DFT results

Crystal & Symmetry & System & Theory & Remark & Result & measured \\
\hline
tetragonal lithium cadmium gallium sulfide (LiCd2GaS4) & I-42m & - & HSE & - & theoretical E_g (direct) 3.073 eV & - \\
tetragonal silver indium gallium sulfide (Ag2InGaS4) & I-4 & - & SCAN0 & - & theoretical E_g (direct) 2.712 eV & - \\
tetragonal silver magnesium gallium oxide (AgMg2GaO4) & I-42m & applied [001]–[100] shear of +1.12% & DFT-LDA & - & theoretical E_g (direct) 1.336 eV & - \\
tetragonal tin silicide (SnSi2) & I4_1/amd & biaxial ε_∥ = -2.25%, (001) plane & GGA-PBEsol & doubtful: the gap is so narrow that the bands may be crossed or inverted & theoretical E_g (direct) 0.130 eV & - \\
Bi4Sb2Se3 & P-3m1 & - & HSE06+D3 & - & theoretical E_g (direct) 0.873 eV & - \\
tetragonal PbGeO4 & P-42_1m & - & HSE & - & theoretical E_g (direct) 1.082 eV & - \\
RbH2I & Pmmn & - & r²SCAN & - & theoretical E_g (direct) 4.911 eV & - \\
monoclinic AlInGaBAs4 & Pm & external pressure of 6 GPa & r2SCAN+D3(BJ)-ATM & - & theoretical E_g (direct) 0.698 eV & - \\
ilmenite-type MgGeO3 & R-3 & biaxial ε_∥ = +3%, (10-10) plane & HSE & - & theoretical E_g (direct) 5.611 eV; strain energy 18.35 meV/atom; average in-plane normal stress (+ tensile, − compressive) 9.633 GPa & unstrained MgGeO3 (Pbca): optical gap 5.68 eV (polycrystal, 295 K, diffuse reflectance) \\
monoclinic InGaBAs3 & Cm & with the lattice vectors of InGaBP3 & HSE & - & theoretical E_g (direct) 1.051 eV & - \\
monoclinic wolframite ScNbO4 & - & - & BLYP & - & theoretical E_g (direct) 3.380 eV & band gap 4.8 eV (monoclinic wolframite-type, powder, UV-vis diffuse reflectance) \\
Mg2Zn3O5 & I4/mmm & +3% biaxial strain in the (001) plane, other dimensions held & HSE & - & theoretical E_g (direct) 3.975 eV & Zn0.6Mg0.4O (alloy, wurtzite, P63mc): optical gap 4.35 eV (film, 298 K, approximate, excitonic absorption edge, barrier layers, optical transmittance) \\